Calculated properties

AgP2BiSe6, 2D form, isotropic in-plane strain of +3% by revPBE+D3(BJ) -> CBM effective mass 0.24 m_e
intermetallic MnFePtPd9 (P3m1) by MACE-MPA-0 (machine-learned potential) (remark: without LO-TO splitting) -> highest Γ-point phonon frequency 211 cm^-1
InLiO (indium lithium oxide) (P4/mmm) by WC -> softest optical mode frequency at q = 0 (negative if unstable) 79.04 cm^-1
AuBr (P42/ncm), +1.6% biaxial strain in the (001) plane, other dimensions held by PBE+D3(BJ) -> average nearest-neighbour interatomic distance 2.480 angstrom, shortest center-to-vertex distance in the Au coordination polyhedron 2.480 angstrom, distance from Au to its farthest first-shell neighbor 2.480 angstrom
ZnTe (zinc telluride) by PBE+D3(BJ) -> theoretical bandgap 1.29 eV [lab value: band gap = 2.26 eV (298 K)]
Ga3P2N (Cc) by PBEsol -> atomic volume 16.7 A^3/atom
LaYAl2O6 (Imm2) by GW (G0W0 from PBE) -> theoretical bandgap 6.07 eV
L12 Pt3Sc (Pm-3m) by PBE -> Poisson's ratio (Hill) 0.299, longitudinal acoustic velocity (polycrystalline average) 4.433 km/s, shear sound speed (polycrystalline) 2.376 km/s, θD from the mean sound velocity 313.1 K
Pb3HgSe4 (lead mercury selenide) (R-3m) by r2SCAN -> ΔEf -0.53 eV per atom
SnHfSSe3, 2D form, isotropic in-plane strain of +3% by r2SCAN -> ΔE vs. the undeformed cell 16.64 meV/atom, average in-plane stress (tensile positive) 1.891 N/m
MgMnTe2 (magnesium manganese telluride) (P3m1) by PBE (remark: not the ground state) -> theoretical bandgap 0.43 eV
rhombohedral TaBiBa2O6, (0001) biaxial strain, ε = +1.6% by PBEsol -> theoretical bandgap 2.43 eV [lab value: TaBiBa2O6 (R-3): band gap = 3.2 eV (film, 40 nm, optical absorption)]
intermetallic CaHfPd7Hg3 (Pm) by PBEsol -> ΔEf -0.38 eV per atom
Hf2ZrTiO8 (hafnium zirconium titanium oxide) (I-42m), uniaxial strain ε = -1.6% along [100] by PBE -> reciprocal of the direction-averaged inverse hole effective mass 1.701 m_e, ΔE vs. the undeformed cell 1.903 meV/atom, stress along the uniaxial loading direction (positive for tension) -3.556 GPa
Ru3Si2 (P-6m2) by PBEsol -> average DOS within approximately ±0.2 eV of the Fermi level 1.017 states/eV per atom
CaB6 (calcium boride) (Pm-3m), uniaxial strain ε = -1.5% along [001] by r2SCAN -> theoretical bandgap 0.00 eV [lab value: unstrained CaB6 (Pm-3m): band gap = 1.0 eV (at X point, approximate, ARPES)]
intermetallic MnFe2 (Cmmm), (001) biaxial strain, ε = +1.5% by PBE -> atomic volume 11.4 A^3/atom
Cu3Se2Te (P3m1), (0001) biaxial strain, ε = +1% by PBEsol -> cell parameter a 4.000 angstrom, c-axis length 17.80 angstrom, density 6.411 g cm⁻³, average nearest-neighbour interatomic distance 2.433 angstrom, shortest center-to-vertex distance in the Te coordination polyhedron 2.507 angstrom, distance from Te to its farthest first-shell neighbor 2.644 angstrom
SnGe3Te4 (C2/m) by LDA -> bulk elastic modulus 54 GPa [lab value: SnGe3Te4 (alloy, R3m): bulk modulus = 34 GPa (resonant ultrasound spectroscopy at room temperature)]
Al3NAs2 (I-4m2) by r2SCAN+D3(BJ) (remark: doubtful: it includes the strain energy of another functional's geometry) -> ΔEf -0.62 eV per atom
BiBa2SbS6 (C2/m) by SevenNet-0 (machine-learned potential) (remark: without LO-TO splitting) -> highest Γ-point phonon frequency 308 cm^-1
Mo4Fe2C (molybdenum iron carbide) (Fd-3m) by PBE -> ΔEf -0.04 eV per atom
TiSeTe (R3m), lattice parameters set to MoSeTe values by PBE+D3(BJ) -> average nearest-neighbour interatomic distance 2.594 angstrom, mean distance between the titanium site and the 6 closest atoms 2.640 angstrom
AlGaAsSb (R3m) by PET-OMat-S+D3(BJ) (machine-learned potential) -> bulk elastic modulus 59 GPa